First-principles data

crystal  symmetry  system  theory  remark  result  experimental value
In2Se2S  R3m  -  r2SCAN+rVV10  -  incompressibility 36 GPa  -
BaSn2Bi  P4/mmm  (211) surface  r2SCAN+rVV10  perhaps lowered by a distortion  surface energy γ 0.39 J m⁻²  -
cubic Mg-Ni-Ga compound MgNi₂Ga  Fm3̄m, cubic  -  r²SCAN  -  D_calc 7.03 g/cc; signed distance to the hull of all other phases (positive above) 42 meV atom⁻¹; cohesion energy 3.76 eV per atom; DOS at the Fermi level 0.56 per eV per atom  -
Li2Hf3N4  P63/mmc  -  r²SCAN  -  V/N 10.6 Å3/atom  -
rhombohedral SiB₆CP₆  R3m, rhombohedral  (112̄0) facet  r2SCAN+rVV10  -  WF 5.37 eV  -
orthorhombic copper platinum oxide Cu₆PtO₈  Immm, orthorhombic  (112) facet  r²SCAN  -  surface energy γ 1.20 J m⁻²  -
Rb2BiNbO6  Amm2  -  r²SCAN  -  incompressibility 99 GPa  -
tetragonal bismuth indium telluride BiIn₃Te₂  I4/mmm, tetragonal  (211) facet  r2SCAN+rVV10  -  surface energy γ 0.51 J m⁻²  -
tetragonal V-Fe-Pd compound V₂FePd₃  P4/mmm, tetragonal  neutral iron vacancy (Vac_Fe)  r²SCAN  -  vacancy-induced change in total magnetic moment 4.82 Bohr magnetons  -
monoclinic KBaSiTe₃  C2/m, monoclinic  (331̄) facet  r²SCAN  -  surface energy γ 0.30 J m⁻²  -
hexagonal rubidium yttrium bismuth oxide Rb₄Y₃BiO₈  P6₃/mmc, hexagonal  -  r2SCAN+rVV10  -  incompressibility 88 GPa  -
triclinic aluminum boride Al₂₃B₅₀  P1̄, triclinic  -  r²SCAN  -  V/N 8.6 Å3/atom  -
cubic Hg  Fm3̄m, cubic  nonmagnetic calculation  r2SCAN+rVV10  -  D_calc 13.50 g/cc; cohesion energy 0.73 eV per atom; DOS at the Fermi level 0.338 per eV per atom  Hg (rhombohedral A10, R-3m): density 14.193 g/cm³ (234 K); Hg (solid, R-3m): cohesive energy 68 kJ/mol
Mg8MoCd7AlSn15As32  P-4  -  r2SCAN+rVV10  -  E_form -0.27 eV per atom  -
trigonal beryllium hafnium nitride BeHfN₂  P3m1, trigonal  -  PBEsol  -  D_calc 8.73 g/cc; signed distance to the hull of all other phases (positive above) 147 meV atom⁻¹  -
hexagonal Ba₃HfSnSe₄S₃  P6₃, hexagonal  -  r2SCAN+rVV10  -  calculated band gap 0.30 eV  -
orthorhombic barium titanium oxide BaTiO₃  Amm2, orthorhombic  (010) facet  r²SCAN  -  adsorption energy of atomic hydrogen on a surface anion 0.28 eV  -
orthorhombic Sr₂Ni₂GeP  Aem2, orthorhombic  -  r²SCAN  -  D_calc 5.08 g/cc; signed distance to the hull of all other phases (positive above) 6 meV atom⁻¹; cohesion energy 4.13 eV per atom; DOS at the Fermi level 0.56 per eV per atom  -
cubic Pt-In compound PtIn  P2₁3, cubic  -  r²SCAN  -  E_form -0.53 eV per atom  -
monoclinic lithium lanthanum oxide LiLaO₂  P2₁/c, monoclinic  -  HSE06  -  calculated minimum direct band gap 5.47 eV  -
monoclinic palladium iridium telluride Pd₅IrTe₄  C2, monoclinic  -  r²SCAN  -  E_form -0.30 eV per atom  -
triclinic calcium molybdenum selenide CaMo₃Se₄  P1̄, triclinic  -  r²SCAN  -  V/N 22.8 Å3/atom  -
tetragonal strontium scandium antimonide SrScSb  P4/nmm, tetragonal  -  r2SCAN+rVV10, with faces that a learned potential relaxed and DFT didn't  -  formation energy of a 5 nm nanoparticle from MLIP-relaxed slabs (no DFT relaxation) -0.787 eV per atom  -
GdIn13Se21  R3  -  r2SCAN+rVV10  -  incompressibility 35 GPa  -
hexagonal LaTa₃W₃MoS₁₄  P6̄, hexagonal  (0001) facet  r2SCAN+rVV10  -  ionization energy 3.22 eV  -
monoclinic Ta-Zn compound Ta₃₃Zn₇  P2₁/m, monoclinic  -  r²SCAN  with spin-orbit coupling  signed distance to the hull of all other phases (positive above) 91 meV atom⁻¹  -
tetragonal NaSiBO₄  I4̄, tetragonal  -  r²SCAN  -  shear modulus 61 GPa; Young modulus 154 GPa  -
SrFe2O4  I422  -  r2SCAN+U  -  V/N 14.5 Å3/atom  SrFe2O4 (P21/c): volume 14.32 Å³/atom (diffraction)
hexagonal lutetium gold oxide LuAuO₂  P6₃/mmc, hexagonal  -  HSE06 with spin-orbit coupling where it matters, at 300 K  -  m*_DOS,e (HSE06) 1.04 m0  -
La6Bi8O21  C2/m  -  r²SCAN  -  incompressibility 34 GPa  -
tetragonal ordered Ta₀.₅Nb₀.₅C  P4/nmm, tetragonal  -  r²SCAN  -  incompressibility 326 GPa  -
Sr24MnNbW6N32  P1  -  r2SCANh  -  calculated electronic band gap Eg with SOC included 1.64 eV; D_calc 5.32 g/cc; signed distance to the hull of all other phases (positive above) 55 meV atom⁻¹  -